Simulation summary

## Mg2ZnO3 in Immm, In substituting for Zn, 1 in 5
PET-OMat-S (machine-learned potential) results
substitution energy: 2.10 eV

## tungsten, substitutional Mo dopant, on 1 of 32 sublattice sites
DFT-r2SCAN results
density of electronic states g(E) within roughly 0.4 eV on either side of the Fermi level: 0.415 states/eV per atom

## rhombohedral MgCdIn<sub>3</sub>AlO<sub>8</sub> in R3m
MACE-MPA-0 (machine-learned potential) results
bulk modulus B: 132 GPa

## tetragonal copper(I) iodide in P4/nmm, 2D sheet, 3-layer
DFT (LDA) results
calculated band gap E<sub>g</sub>: 2.04 eV
expt.: bulk CuI (F-43m): band gap = 2.95 eV (298 K)

## B2 IrAl in Pm-3m, (110) surface, 6.3 Å film
MACE-MPA-0 (machine-learned potential) results
γ<sub>surf</sub>: 2.00 J/m2

## ordered Ti<sub>0.5</sub>Zr<sub>0.5</sub>, (100) thin film, ~8 Å thick ({11-20} of the parent hexagonal lattice), outermost Ti replaced by Nb
DFT-PBEsol results
nearest-neighbor distance averaged over all atoms: 2.811 Å
separation of the outermost nuclei along the surface normal: 6.204 Å
nearest-neighbour separation between a substitutional atom and the host film: 2.594 Å

## gallium arsenide(110) surface, d<sub>slab</sub> = 14.2 Å
PBE+D3(BJ) results
ionization potential: 4.86 eV
expt.: ionisation energy = 5.47 eV (single crystal, (110) face, cleaved surface, photoelectric yield spectra)

## monoclinic Ga<sub>3</sub>As<sub>2</sub>PO<sub>12</sub> in C2
DFT-PBEsol results
electron effective mass: 0.49 m_e

## tetragonal Ti<sub>2</sub>TaAl<sub>5</sub> in P4/mmm, W on the Ta site, on 1 of 4 sublattice sites
PET-OMat-S (machine-learned potential) results
substitution energy: 0.57 eV

## orthorhombic lithium metagermanate(100) surface in Cmc2<sub>1</sub>, d<sub>slab</sub> = 4.8 Å
WC results
calculated minimum direct energy gap: 3.754 eV
expt.: bulk Li2GeO3 (Cmc21): optical gap = 6.0 eV

## cubic strontium hexaboride in Pm-3m
DFT-r2SCAN results
remark: doubtful: the gap is so narrow that the bands may be crossed or inverted
calculated minimum direct energy gap: 0.023 eV
expt.: band gap = 1.0 eV (cubic hexaboride (CaB6 type), 20 K, ARPES)

## monoclinic molybdenum sulfide selenide in Pm, 2D sheet, 2-layer
PET-MAD-S 1.6+D3(BJ) (machine-learned potential) results
cleavage energy: 0.48 J/m2

## tetragonal barium peroxide in I4/mmm
DFT-r2SCAN results
a: 3.810 Å
length of lattice vector c: 6.858 Å
mass per unit volume: 5.648 g/cm3
nearest-neighbor distance averaged over all atoms: 1.883 Å
separation of the closest pair of atoms: 1.480 Å
expt.: a = 5.384 Å (CaC2 type, larger face-centred tetragonal cell), density = 5.43 g/cm³ (tetragonal)

## tetragonal Rb<sub>2</sub>CdI<sub>4</sub> in I4/mmm
MS2 results
mean atomic volume: 46.0 Å3/atom

## tetragonal RuNiAl<sub>3</sub>(100) surface in I4mm, d<sub>slab</sub> = 10.7 Å
DFT-r2SCAN results
γ<sub>surf</sub>: 2.48 J/m2

## triclinic GeSi<sub>3</sub>C in P1, O on the C site (next to 3 Ge and 1 Si), on 1 of 6 sublattice sites
DFT-PBEsol results
density of electronic states g(E) within roughly 0.4 eV on either side of the Fermi level: 0.080 states/eV per atom

## CsCl-type CoFe
PET-OMat-S (machine-learned potential) results
formation enthalpy: -0.06 eV per atom

## TaMnAl10 in P312, neutral Al vacancy (site 2 of 5), 36-atom cell
DFT-PBE results
density of electronic states g(E) within roughly 0.4 eV on either side of the Fermi level: 0.405 states/eV per atom
spin polarisation in the vicinity of the Fermi level: -15.61 %
total magnetization of the cell: 2.068 Bohr magnetons
highest spin magnetic moment among all atomic sites: 1.304 Bohr magnetons

## BaAl2P2 in P63/mmc, (11-20) surface, 7.9 Å film
DFT-PBE results
γ<sub>surf</sub>: 0.63 J/m2

## ordered In$_{0.25}$Ga$_{0.25}$Al$_{0.5}$N in Cm, $\mathrm{Mg_{Al}}$ (site 2 of 4), 1/8 substitution
SevenNet-l3i5+D3(BJ) (machine-learned potential) results
substitution energy: 2.25 eV

## In3GaSe3S3 in P1
DFT-PBE results
formation enthalpy: -0.46 eV per atom

## tetragonal ordered GaP<sub>0.6</sub>As<sub>0.4</sub>(100) surface in I-4m2, d<sub>slab</sub> = 4.0 Å
DFT-PBE results
electron affinity: 3.55 eV

## tetrataenite (NiFe), (110) surface, d<sub>slab</sub> = 3.5 Å
DFT-PBEsol results
nearest-neighbor distance averaged over all atoms: 2.389 Å
extent of the slab's atomic coordinates along the surface normal: 1.680 Å
separation of the closest pair of atoms: 2.368 Å

## zinc-blende AlAs in F-43m, (110) surface, 12.0 Å film
HSE06@PBE results
ionization potential: 5.74 eV
expt.: AlAs (F-43m): ionisation energy = 6 eV

## covellite CuS in P63/mmc, Sb substituting for Cu (3-fold site), 16.7% Sb
DFT-r2SCAN results
remark: doubtful: the cell's symmetry or starting geometry may have kept it from a lower structure
density of electronic states g(E) within roughly 0.4 eV on either side of the Fermi level: 0.440 states/eV per atom

## ordered Cd<sub>0.5</sub>Zn<sub>0.5</sub>Te, (11-20) thin film, thickness ≈ 9 Å, indexed as {110} in the underlying cubic cell
DFT-PBEsol results
a: 7.677 Å
lattice parameter b: 7.727 Å
nearest-neighbor distance averaged over all atoms: 2.647 Å
separation of the outermost nuclei along the surface normal: 7.472 Å

## CrB-type calcium monosilicide(001) surface in Cmcm, d<sub>slab</sub> = 13.5 Å
DFT (LDA) results
density of electronic states g(E) within roughly 0.2 eV on either side of the Fermi level: 0.254 states/eV per atom

## orthorhombic La<sub>4</sub>CuPtO<sub>8</sub> in Cmmm
MACE-MPA-0 (machine-learned potential) results
ω<sub>max</sub>(Γ) of the simulation cell: 511.6 cm-1
formation energy referenced to the I4/mmm phases of La<sub>2</sub>CuO<sub>4</sub> and La<sub>2</sub>PtO<sub>4</sub>: -26.77 meV per atom

## orthorhombic PtNiSi in Imm2, Pd on the Ni site, +3% biaxial strain in the (110) plane, 1/8 doping
DFT-PBEsol results
substitution energy: -0.26 eV

## Ni2SeTe in P4mm
DFT-r2SCAN results
calculated band gap E<sub>g</sub>: 0.00 eV

## trigonal WMoSe<sub>2</sub>S<sub>2</sub> in P3m1
HSE06@PBE results
calculated largest energy gap near the Fermi level: 1.077 eV
calculated energy of the lowest unoccupied state relative to the highest occupied state: 1.077 eV
expt.: WMoSe2S2 (alloy, P63/mmc): optical gap = 1.74 eV (nanostructure, UV-Vis absorbance)

## monoclinic RuIr<sub>6</sub>(100) surface in C2/m, d<sub>slab</sub> = 4.2 Å
DFT-PBEsol results
density of electronic states g(E) within roughly 0.2 eV on either side of the Fermi level: 1.680 states/eV per atom